Calculated properties

When rock-salt zinc monoxide (-1.5% uniaxial strain along [001]) is calculated with rigid-ion Morse (force field), the volume is 9.0 Å^3/atom. Experiment gives unstrained ZnO (P63mc) a volume of 11.90 Å³/atom (298 K, diffraction). We ran PET-OMAD-S (machine-learned potential) on K2NiF4-type dibarium stannate and found that its volume is 16.3 Å^3/atom. When it is measured, the volume is 16.17 Å³/atom (diffraction). When Al2 As1 In2 N3 in Pmm2, No. 25 is calculated with r2SCAN, the volume is 15.3 Å^3/atom. We ran PBEsol on rock-salt VC in Fm-3m and found that its volume is 8.7 Å^3/atom. In experiments on it, the volume is 9.14 Å³/atom (diffraction).